First-principles data

revTPSS run on AlO(OH) (aluminium oxyhydroxide) in Pmn2₁, No. 31 finished: E_f = -2.25 eV per atom [expt.: AlO(OH) (boehmite, Cmcm): formation enthalpy -2.582 eV/atom (298.15 K)]
LDA run on TmPO₄ (thulium orthophosphate) in I4₁/amd, No. 141 finished: V/N = 11.1 Å^3/atom [expt.: volume 11.62 Å³/atom (diffraction)]
G0W0@r2SCAN run on hexagonal lanthanum oxysulfide, with r2SCAN cell and atomic positions finished: calculated electronic band gap = 4.79 eV
RPBE run on eulytite (bismuth orthosilicate) finished: V/N = 15.8 Å^3/atom [expt.: volume 14.28 Å³/atom (diffraction)]
revTPSS run on Pd₂Al in Pnma, No. 62 finished: lattice parameter a = 5.381 Å, unit-cell edge length b = 4.058 Å, length of lattice vector c = 7.780 Å
r2SCAN run on perovskite terbium scandate finished: V/N = 12.3 Å^3/atom [expt.: volume 12.39 Å³/atom (diffraction)]
r2SCAN run on cubic BaTiO3 in Pm-3m finished: lattice parameter a = 3.994 Å [expt.: a = 4.012 Å (cubic perovskite, cubic phase, stable above 393 K)]
PBEsol run on EuGe2-type strontium digermanide finished: V/N = 24.7 Å^3/atom [expt.: volume 25.11 Å³/atom (diffraction)]